Simulation summary

| Formula | Space group | Case | Functional | Remark | Result | expt. |
|---|---|---|---|---|---|---|
| cubic NaBrO3 | P213 | - | PBE0 | - | static k value 6 | static permittivity 5.7 (298 K, unclamped, at 1 kHz) |
| rhombohedral InF3 | R-3c | - | BLYP | - | ΔEf -2.5 eV per atom | formation enthalpy -1189.9 kJ/mol, or -3.0831 eV/atom (298 K) |
| rutile ZnF2 | P42/mnm | - | r2SCAN+D3 | - | ΔEf -2.6 eV per atom | formation enthalpy -764.4 kJ/mol (298 K, fluorine bomb calorimetry) |
| paraguanajuatite (Bi2Se3) | - | - | SCAN | - | compressional wave velocity vp 2.65 km s⁻¹; transverse sound velocity 1.59 km s⁻¹; T_Debye 161 K | Debye temperature 180 K |
| trigonal Mn4Nb2O9 | P-3c1 | - | DFT-LDA | - | mean atomic volume 11 Å³/atom | volume 11.77 Å³/atom (diffraction) |
| trigonal RbFeMo2O8 | P-3m1 | - | r2SCAN+D4 | - | spin magnetic moment μS on the iron atom 3.94 Bohr magnetons | RbFeMo2O8 (P-3): ordered moment 3.9 μB (for Fe, 2 K, neutron diffraction) |
| orthorhombic Ca2CuO3 | Immm | - | vdW-DF2 | in its own antiferromagnetic order | net magnetization 0.0 μB/atom | - |
| orthorhombic Fe7C3 | Pnma | - | optB88-vdW | - | net magnetization 1.2 μB/atom | - |
| cubic BAs | F-43m | - | optB88-vdW | - | bulk modulus 130 GPa | bulk modulus 148 GPa (cubic) |
| Ta3N5 | Cmcm | on the r2SCAN structure | LC-ωPBE | - | calculated min. direct gap 7.31 eV | - |
| CdCr2S4 thiospinel | - | - | HSEsol | - | net magnetization 0.9 μB/atom | saturation moment per atom 0.8286 μB (single crystal, 4.5 K, SQUID magnetometry at 1 T) |
| C14 ZrAl2 | P63/mmc | - | B3LYP | - | mean atomic volume 18 Å³/atom | - |